First-principles data

ReCl₃ (R-3m, No. 166) was studied in revPBE+D3, where its volume per atom equals 25.0 Å³ per atom. In experiments on it, the volume is 26.13 Å³/atom (diffraction).

HoPt₂ (Fd-3m, No. 227) was studied in SCAN, where its volume per atom equals 17.9 Å³ per atom. As measured, HoPt2 (Fd-3m) has a volume of 18.23 Å³/atom (diffraction).

zinc blende HgSe was studied in r²SCAN+rVV10, where its volume per atom equals 29.0 Å³ per atom. In the lab, it shows a volume of 28.15 Å³/atom (diffraction).

Within PBE, Cs₂HgSn₃Se₈ (P2₁2₁2₁, No. 19) is found to have a volume per atom of 37.8 Å³ per atom. Experiment gives it a volume of 33.20 Å³/atom (293 K, diffraction).